Simulation summary

Ga₂GeAs [P-4m2, tetragonal] was studied in DFT (r2SCAN), where its net moment equals 0.00 μB per atom. MgMoO4 [R-3c] was studied in DFT (r2SCAN), where its net moment equals 0.00 μB per atom. Li₇N₂H [R-3m, rhombohedral] was studied in hybrid DFT (HSE06), where its calculated band gap equals 1.64 eV. Ga₂Cd₂PdNi₃ [P4/mmm, tetragonal] (spin-orbit: if heavy) was studied in anisotropic Eliashberg theory in r2SCAN, where its superconducting temperature by anisotropic Eliashberg theory in r2SCAN, with any correction for spin-orbit coupling equals 0.4 K. Within AMSET without the carriers' screening of phonons (r2SCAN's bands fitted to HSE06's, with spin-orbit coupling), LiMoO2 [P-1] is found to have a share of polar phonons in the pure crystal's scattering of electrons at 900 K of 96 %, a ratio of the best axis's peak power factor with electrons at 900 K by AMSET to the worst axis's at that doping of 108.9, a peak power factor with electrons at 900 K by AMSET along the best axis of 30.2 μW/(cm K²), a conductivity with 10¹⁹ electrons per cm³ at 900 K by AMSET of 4 S/cm and a mobility with 10¹⁹ electrons per cm³ at 900 K by AMSET of 3 cm²/(V s). The (0001) surface of Tc [P63/mmc] was studied in DFT (r2SCAN), where its surface energy equals 2.48 J/m². half-Heusler titanium nickel tin was studied in DFT (r2SCAN), where its volume equals 17.2 Å³ per atom. Experimentally, it has a volume of 17.47 Å³/atom (diffraction). Within DD-RSH-CAM with spin-orbit coupling, TaOBr3 [P42/m] is found to have a calculated excess of the least direct gap over the band gap by DD-RSH-CAM of 0.01 eV.